Within HSE06 hybrid DFT, CaF2-type NiSi2 (+1% [110] uniaxial strain) is found to have an average volume per atom of 13.0 A^3/atom. As measured, unstrained NiSi2 (Fm-3m) has a volume of 13.17 Å³/atom (diffraction).
Within DFT (PBEsol), LiBiF6 in P312, No. 149 is found to have an average volume per atom of 13.3 A^3/atom. As measured, LiBiF6 (R-3) has a volume of 13.55 Å³/atom (diffraction).
Cu2SiS3 in Cmc2_1, No. 36 (-1% biaxial strain parallel to (001)) was studied in HSE06 hybrid DFT, where its average volume per atom equals 17.6 A^3/atom.
Within PET-OMAD-S (machine-learned potential), Li3BrICl in Cc, No. 9 is found to have an average volume per atom of 25.0 A^3/atom.